{"compound": "ordered TiPtAgIn0.5Al0.5", "space_group": "#115", "method": "MACE-MPA-0 (machine-learned potential)", "isotropic shear modulus μ (Hill approximation) [GPa]": 33.81, "polycrystalline Young's modulus (Hill) [GPa]": 93.76, "stiffness matrix element C11 [GPa]": 205.8, "stiffness matrix element C12 [GPa]": 67.33, "stiffness matrix element C13 [GPa]": 136.1, "stiffness matrix element C33 [GPa]": 161.8}
{"compound": "Ti4RhCu", "space_group": "#123", "method": "DFT-HSE06", "remark": "doubtful: it includes the strain energy of another functional's geometry", "enthalpy of formation [eV per atom]": -0.42}
{"compound": "CN", "space_group": "#58", "method": "HSE06+BSE", "n(589 nm) with excitonic effects": 2.287, "experiment": "CN (Pbca): refractive index = 1.462 (film, at 670 nm, 100 K, two-laser interferometry)"}
{"compound": "Ba2PbF6", "space_group": "#71", "system": "+1.6% biaxial strain in the (010) plane, other dimensions held", "method": "SevenNet-l3i5+D3(BJ) (machine-learned potential)", "frequency of the lowest Γ-point optical mode (negative values denote imaginary frequencies) [cm⁻¹]": -53.10}
{"compound": "InBiTa2O8", "space_group": "#2", "system": "+0.8% biaxial strain in the (001) plane", "method": "MACE-MPA-0 (machine-learned potential)", "frequency of the lowest Γ-point optical mode (negative values denote imaginary frequencies) [cm⁻¹]": 49.81}
{"compound": "HfPtPd2", "space_group": "#123", "method": "DFT-HSE06", "enthalpy of formation [eV per atom]": -1.12}
{"compound": "HfC2", "space_group": "#191", "method": "DFT (LDA)", "average volume per atom [Å³ per atom]": 9.0}
{"compound": "La2Ti4Pd3Rh", "space_group": "#38", "method": "DFT-r2SCAN", "density [g cm⁻³]": 7.192, "average nearest-neighbor distance ⟨dNN⟩ [angstrom]": 2.695, "unit cell dimension a [angstrom]": 6.245, "b lattice parameter [angstrom]": 6.227, "cell length c [angstrom]": 10.58, "mean nearest-neighbour (NN) distance of rhodium for a coordination number of 5 [angstrom]": 2.539}
{"compound": "K2NaTiOF5", "space_group": "I4mm", "method": "r2SCAN+D3(BJ)", "average volume per atom [Å³ per atom]": 14.1}
{"compound": "As2SiO5", "space_group": "Cmc21", "method": "DD-RSH-CAM", "calculated energy gap [eV]": 6.22}
{"compound": "Ta3Mo2", "space_group": "I4/mmm", "method": "PET-OMat-S (machine-learned potential)", "remark": "without LO-TO splitting", "highest optical phonon frequency at Γ [cm⁻¹]": 220}
{"compound": "WB2", "space_group": "#166", "method": "PET-OMat-S (machine-learned potential)", "enthalpy of formation [eV per atom]": -0.32}
{"compound": "rocksalt BeTe", "method": "DFT-PBEsol", "enthalpy of formation [eV per atom]": 0.09}
{"compound": "IBr", "space_group": "#14", "system": "at 3 GPa", "method": "DD-r2SCANH", "calculated energy gap [eV]": 1.71}
{"compound": "TaB3", "space_group": "#12", "method": "HSE03+SOC", "density of states within about 0.2 eV of the Fermi energy [states/eV per atom]": 0.140}
{"compound": "ordered Hf0.5Zr0.25Ti0.25Se2", "space_group": "#156", "method": "rVV10", "average volume per atom [Å³ per atom]": 25.0}
{"compound": "Mg2PtSi2", "space_group": "#127", "method": "PET-OMAD-S (machine-learned potential)", "enthalpy of formation [eV per atom]": -0.53}
{"compound": "PdCuZn", "space_group": "#107", "method": "PET-OMAD-S (machine-learned potential)", "enthalpy of formation [eV per atom]": -0.31}
{"compound": "Au2GeS3", "space_group": "Cc", "method": "DFT-PBEsol", "remark": "doubtful: the gap is so narrow that the bands may be inverted", "CBM effective mass [mₑ]": 0.16}
{"compound": "CaLaZn3In", "space_group": "#156", "method": "DFT-r2SCAN", "calculated energy gap [eV]": 0.00}
{"compound": "BaSr2HfSn2O9", "space_group": "#156", "method": "DFT-r2SCAN", "enthalpy of formation [eV per atom]": -2.86}
{"compound": "In2TiF6", "space_group": "#12", "method": "TPSSh", "calculated smallest direct gap [eV]": 2.192}
{"compound": "Ta5V2", "space_group": "#166", "method": "r2SCAN+D3(BJ)-ATM", "density of states within about 0.2 eV of the Fermi energy [states/eV per atom]": 1.414}
{"compound": "PdNiSn", "space_group": "#129", "method": "AM05", "average volume per atom [Å³ per atom]": 15.5}
{"compound": "V3Mo3Ge2Si", "space_group": "#189", "system": "on the lattice of Ti3Mo3Ge2Si", "method": "DFT-r2SCAN", "density of states within about 0.2 eV of the Fermi energy [states/eV per atom]": 0.502}
{"compound": "Ba2Sn3O8", "space_group": "#12", "system": "+1.5% biaxial strain in the (001) plane", "method": "DFT-PBEsol", "calculated smallest direct gap [eV]": 2.701}
{"compound": "AlSb", "space_group": "#136", "method": "DFT-PBEsol", "total energy per atom referenced to the zinc-blende (B3) structure [meV/atom]": 73.80}
{"compound": "Fr3LuF6", "space_group": "#87", "method": "r2SCAN+D3(BJ)", "CBM effective mass [mₑ]": 0.40}
{"compound": "CaAg2SiSe4", "space_group": "I-42m", "method": "DFT-PBEsol", "enthalpy of formation [eV per atom]": -0.65}
{"compound": "Ca2TeF2", "space_group": "#139", "method": "DFT-PBEsol", "frequency of the lowest Γ-point optical mode (negative values denote imaginary frequencies) [cm⁻¹]": 94.16, "average κL at 300 K [W/mK]": 4.053, "κph(300 K) perpendicular to the c axis [W/mK]": 4.511, "mean κ_lat of the monoisotopic crystal at T = 300 K [W/mK]": 4.097}
{"compound": "VMnCd", "space_group": "I4mm", "method": "DFT-PBEsol", "Debye temperature from elastic wave velocities [K]": 408.5}
{"compound": "RbScO2", "space_group": "P4/nmm", "system": "at 3 GPa", "method": "DD-RSH-CAM", "calculated energy gap [eV]": 7.15}